According to MACE-MPA-0 (machine-learned potential), palladium incorporated on the copper sublattice (Pd(Cu)) in Cu3Pt in Pm-3m (1 of 24 replaced) has a substitution energy of 0.09 eV.
According to optB88-vdW, a neutral sulfur vacancy (V(S)) (site 2 of 3) in TaMoS3Se in P3m1 (pure-element reservoirs, 24-atom supercell) (remark: doubtful: it includes the strain energy of another functional's geometry) has a defect formation energy of 3.33 eV.
At the PBE+D3(BJ) level, a sheet of rhombohedral Sb2Se3 in R-3m (1 layer) shows an E_vac − E_CBM of 4.79 eV. In the lab, Sb2Se3 (Pnma) shows an electron affinity of 4.15 eV.
At the LDA level, the (11-20) surface of Al2NP in P3m1 (7.0 Å film) shows a calculated band gap Eg of 1.57 eV.
At the LDA level, magnesium incorporated on the antimony sublattice (Mg(Sb)) (site 1 of 2) in GeSb2S4 in R3m (1 of 8 replaced) shows a calculated gap between the highest occupied and lowest unoccupied levels of 0.000 eV.
At the GGA-PBEsol level, K2MgCl4 in I4/mmm shows an E_f of -1.97 eV/atom.
According to LDA, a sheet of Bi3Se4 in R-3m (thickness 1 layer) has a calculated band gap Eg of 0.00 eV.
According to PBE+rVV10L, Sc2O3 in R-3c has a cell volume per atom of 11.8 Å3/atom. In experiments on Sc2O3 (Ia-3), the volume is 11.92 Å³/atom (diffraction).
According to GGA-PBEsol, Co2NiAl in I4/mmm has a cell volume per atom of 10.9 Å3/atom.
At the GGA-PBE level, a (010) film of ordered Cs0.5Rb0.5AuSe (roughly 11 angstroms thick, using the ordered phase's crystallographic axes, outermost rubidium atoms replaced by sodium) shows an E_vac − E_CBM of 2.83 eV.
At the r²SCAN level, chalcopyrite ZnGeAs2 in I-42d shows an E_f of -0.23 eV/atom. In experiments on it, the formation enthalpy is -73.2 kJ/mol.
According to GGA-PBE, the (0 1 0) facet of KEuAu2Al2 in Cm (film thickness 4.9 Å) has a maximum spin magnetic moment on a single atom of 6.869 Bohr magnetons.
According to GGA-PBEsol, the (1 0 0) facet of cassiterite (SnO2) (film thickness 7.2 Å) has a surface formation energy of 1.28 J m⁻².
At the AM05 level, nitrogen incorporated on the oxygen sublattice (N(O)) (site 5 of 6) in MgZn5O6 in Cm (dopant: N, 8.33%) (remark: doubtful: the moment doesn't fit the electron count, so bands are partly filled on this k-mesh) shows a net spin magnetisation per cell of 0.883 Bohr magnetons and a maximum spin magnetic moment on a single atom of 0.355 Bohr magnetons.
According to PET-OMat-S (machine-learned potential), phosphorus incorporated on the sulfur sublattice (P(S)) in AgCuS in Pnma (1 of 8 replaced) has a substitution energy of 0.46 eV.
At the GGA-PBEsol level, a neutral titanium vacancy (V(Ti)) (site 1 of 3) in Ti3MoAl8 in Imm2 (supercell size: 24 atoms) shows a mean outward relaxation of the nearest neighbours around the defect of -0.019 angstrom and a displacement d_max of the most displaced host atom of 0.150 angstrom.